Crystal  Symmetry  System  experiment  Theory  Remark  Result
cotunnite HfO2  Pnma  +2% uniaxial strain along [010]  unstrained HfO2 (phase not stated): refractive index 1.95 (infrared)  HSE  -  photon energy at which the absorption coefficient reaches 10 μm⁻¹ 6.586 eV; power reflection coefficient at 589 nm 14.34 %; real refractive index (589 nm) 2.219; extinction coefficient k at 589 nm 0.000; real refractive index (193 nm) 2.876; extinction coefficient k at 193 nm 0.090
Al1 As4 In2 Y1  I4/mmm  -  -  r²SCAN  -  cell volume per atom 22.5 Å³ per atom
monoclinic L-histidine (C₆H₉N₃O₂)  -  -  -  r2SCAN+D3(BJ)  -  calculated direct gap E_g,dir 4.724 eV
Ag1 Cu1 Ga2 Ta4  Pm  -  -  PET-OMat-S (machine-learned potential)  -  heat of formation 0.00 eV per atom
AgAlS₂ (silver aluminium sulfide)  P4̄m2  -  -  LDA  doubtful: it includes the strain energy of another functional's geometry  E − E(I4̄2d ordering) 32.10 meV/atom
AlB2N2P  P3m1  on the lattice of GaB2N2P  -  LDA  -  calculated band gap E_g 0.44 eV
C₂₈H₁₂F₄N₄O₂S₂  P1̄  at 1 GPa  -  HSEsol  doubtful  average electron effective mass 1.80 m_0
Hf1 Ni4 Si4 Ti2 Zr1  Cm  +2.4% uniaxial strain along [100], other dimensions held  -  r²SCAN  -  density of states within about 0.4 eV of the Fermi energy 0.618 states/eV per atom
Ba1 Ca3 S4  P4/mmm  -  -  SevenNet-l3i5 (machine-learned potential)  -  elastic constant C44 22.39 GPa; VRH Poisson's ratio 0.264; polycrystalline P-wave velocity 5.294 km/s; v_t (polycrystal) 3.000 km/s; elastic-constant Debye temperature T_D 333.6 K
Ba1 Ca1 S4 Sr2  Cmmm  -3% biaxial strain in the (001) plane  -  PBEsol+D3  -  cell volume per atom 25.4 Å³ per atom
Y3Te2Se2  C2/m  -  -  PET-OMat-S (machine-learned potential)  -  heat of formation -1.68 eV per atom
Al2 As5 Ga3  I4̄m2  +1.5% uniaxial strain along [100]  -  TPSS  -  cell volume per atom 23.5 Å³ per atom
A7 P  R-3m  -2% biaxial strain in the (0001) plane  unstrained P (orthorhombic layered black phosphorus, Cmce): band gap 0.3 eV (electrical measurements)  r2SCAN+D3(BJ)  -  calculated band gap E_g 0.00 eV
As2 Ge1 Pb1  I4̄2d  -  -  PET-OMAD-S (machine-learned potential)  -  cell volume per atom 26.3 Å³ per atom
La2 O12 Pb2 W2 Zn1  R3̄  -  -  HSE12s  -  calculated band gap E_g 4.04 eV
Ge2 Se8 Si1 Sn1  P4̄  -  -  r²SCAN  -  cell volume per atom 28.8 Å³ per atom
rock-salt indium nitride  Fm3̄m  -  InN (P63mc): volume 15.39 Å³/atom (diffraction)  SevenNet-0 (machine-learned potential)  -  cell volume per atom 13.1 Å³ per atom
Bi1 Mo1 N3  Ama2  -  -  HSE  -  calculated direct gap E_g,dir 1.929 eV; harmonic mean of the directional hole effective masses 0.444 m_0; median of the energy distribution of optical transitions 4.535 eV
C18H16S2  P21/c  at 4.5 GPa  -  rVV10  without LO-TO splitting  highest phonon wavenumber at q = 0 (without LO–TO splitting) 3182 cm^-1
Ge1 Mg2 N4 Si1  I4̄2m  -  -  PET-OMat-S (machine-learned potential)  -  heat of formation -0.82 eV per atom
Sc2Zn5Ga  Amm2  -  -  MACE-MPA-0 (machine-learned potential)  without LO-TO splitting  highest phonon wavenumber at q = 0 (without LO–TO splitting) 202 cm^-1
Bi1 Ge2 Sc3 Te8  Pm  +1.5% uniaxial strain along [010]  -  r2SCAN+rVV10  -  lattice parameter along the a axis 7.185 Å; unit-cell parameter b 4.197 Å; ρ 5.852 g/cm^3; average nearest-neighbor distance ⟨d_NN⟩ 2.879 Å; shortest center-to-vertex distance in the Te coordination polyhedron 2.790 Å; longest Te–neighbour distance in the first coordination sphere 3.366 Å
Co1 Nb1 Si2 Zr1  I4̄m2  -  -  WC  -  density of states within about 0.2 eV of the Fermi energy 0.725 states/eV per atom; near-E_F spin polarization -6.46 %; largest atomic spin magnetic moment 1.080 μB
Al6 Co5 Pt1  Cmmm  -  -  GGA-PBEsol  -  density of states within about 0.4 eV of the Fermi energy 0.503 states/eV per atom; near-E_F spin polarization 20.10 %; largest atomic spin magnetic moment 0.316 μB
CrInTe4  P2/m  -4.5% uniaxial strain along [010]  -  PBEsol+DMFT  -  largest persistent d-electron local moment in the paramagnet 2.923 μB; largest unscreened (instantaneous) d-shell local moment 3.227 μB
2Ha-tantalum diselenide  -  -1% uniaxial strain along [11-20]  -  rVV10  -  density of states within about 0.2 eV of the Fermi energy 0.860 states/eV per atom; E_strain 0.902 meV/atom; uniaxial tensile stress (negative in compression) -1.306 GPa
MgCd2HgS4  I-42m  +0.8% uniaxial strain along [100]  -  HSE  -  photon energy at which the absorption coefficient reaches 10 μm⁻¹ 3.681 eV; power reflection coefficient at 589 nm 17.23 %; real refractive index (589 nm) 2.420; extinction coefficient k at 589 nm 0.005; real refractive index (193 nm) 2.508; extinction coefficient k at 193 nm 1.090
CsNa2TaSe3O  Cm  at 3 GPa  -  r²SCAN  doubtful  harmonic mean of the directional hole effective masses 1.142 m_0
NaBe4As3  P4/mmm  -  -  PET-OMAD-S (machine-learned potential)  without LO-TO splitting  highest phonon wavenumber at q = 0 (without LO–TO splitting) 555 cm^-1
K3 O4 Sb1  P4̄3n  -  -  GGA-PBEsol  -  heat of formation -1.57 eV per atom
La1 Mg2 O6 W1  R3  -  -  GGA-PBEsol  -  cell volume per atom 11.7 Å³ per atom
Ca2 Rh3 V1  R3̄m  -  -  N12  -  calculated band gap E_g 0.00 eV